DFT results

At the MS2 level, TiNb (Pm-3m) shows a density of states within about 0.2 eV of the Fermi level of 2.005 states/eV per atom and a mean Fermi velocity of 3.838 10⁵ m/s.
According to MACE-MPA-0 (machine-learned potential), Heusler ZrRu2Sn (-0.5% biaxial strain in the (001) plane) (remark: without LO-TO splitting) has a top optical phonon of 214 cm⁻¹.
At the BEEF-vdW level, CaLiYIn (F-43m) (on the lattice of CaLiScIn) shows a density of states within about 0.2 eV of the Fermi level of 0.634 states/eV per atom and a mean Fermi velocity of 3.659 10⁵ m/s.
At the PET-OMAD-S (machine-learned potential) level, Ag3Ge (Pm-3m) (remark: without LO-TO splitting) shows a top optical phonon of 159 cm⁻¹.
According to SevenNet-l3i5 (machine-learned potential), Ca2La4Sn2AsN (I4/mmm) (remark: without LO-TO splitting) has a top optical phonon of 380 cm⁻¹.
At the PET-OMat-S (machine-learned potential) level, CrPdNi4 (F-43m) (remark: not the ground state) shows a longitudinal speed of sound in a polycrystal of 5.552 km/s, a transverse speed of sound in a polycrystal of 3.036 km/s and an elastic Debye temperature of 440.4 K.
At the LAK level, Cs2MgI4 (I4/mmm) shows a hole mass (harmonic mean over directions) of 0.956 m_e.
According to PET-OMAD-S (machine-learned potential), Mg2CdO3 (P-3m1) has a shear modulus (Hill average) of 93.94 GPa, a Young's modulus (Hill average) of 232.9 GPa, an elastic constant C11 of 272.0 GPa, an elastic constant C12 of 82.80 GPa, an elastic constant C13 of 82.40 GPa and an elastic constant C33 of 305.3 GPa.
According to rev-vdW-DF2, LaYGa2Zn2 (P-3m1) (remark: doubtful: it includes the strain energy of another functional's geometry) has an energy of formation of -0.60 eV per atom.
At the PBEsol+D3(BJ) level, 4H-SiC (P63mc) shows a volume of 10.2 Å³ per atom. Experimentally, SiC (R3m) has a volume of 10.33 Å³/atom (diffraction).
According to r2SCAN meta-GGA, CuHf2Sb3 (P-4m2) has an elastic constant C33 of 176.1 GPa, an elastic constant C44 of 41.98 GPa, a Poisson's ratio (Hill average) of 0.289, a longitudinal speed of sound in a polycrystal of 4.073 km/s, a transverse speed of sound in a polycrystal of 2.218 km/s and an elastic Debye temperature of 264.2 K.
At the TM level, Mg4STe3 (Amm2) shows an energy of formation of -0.95 eV per atom.